First-principles data

defect chalcopyrite CdGa2Se4, -1% biaxial strain parallel to (110) / GLLB-SC / effective mass of electrons: 0.17 m₀ [lab value: unstrained CdGa2Se4 (I-4): electron mass 0.14 m_e (single crystal, 13 K, analysis of measured exciton spectra)]
C4 Hf1 Ti3 (C2/m) / DFT (LDA) (remark: doubtful: it includes the strain energy of another functional's geometry) / ΔE_f: -0.95 eV per atom
N2 Nb1 Ta1 (Imm2) / PET-MAD-S 1.6+D3(BJ) (machine-learned potential) / bulk modulus K: 299 GPa
N1 Se3 Zn1 (C2/m), under 4.5 GPa pressure / PBE+D3(BJ) / a: 5.789 Å / b: 9.990 Å / unit cell dimension c: 6.494 Å / crystallographic density D_x: 5.910 g/cm^3 / ⟨d_NN⟩: 2.010 Å / minimum first-shell distance around Zn: 2.571 Å
Li2 Nb1 O6 V1 (R3) / PET-MAD-S 1.6 (machine-learned potential) / bulk modulus K: 103 GPa
Al3 As3 Ga2 P2 (Imm2), -2% biaxial strain parallel to (100) / HSE06@PBE / calculated minimum direct band gap: 1.973 eV
Sn1 Ta3 (Pm-3n) / DFT-r2SCAN / crystallographic density D_x: 14.76 g/cm^3 / ⟨d_NN⟩: 2.728 Å / a: 5.300 Å / average distance from the Ta site to its 14 nearest neighbors: 3.080 Å [lab value: a = 5.278 Å (X-ray diffraction)]
Ga1 Li1 S2 (R-3m) / DFT-PBE / C13: 19.51 GPa / C33: 93.08 GPa / C44: 28.62 GPa / polycrystalline Poisson's ratio ν (Hill average): 0.226 / longitudinal sound velocity v_l (polycrystalline): 5.585 km s⁻¹ / transverse acoustic velocity v_T in polycrystalline form: 3.324 km s⁻¹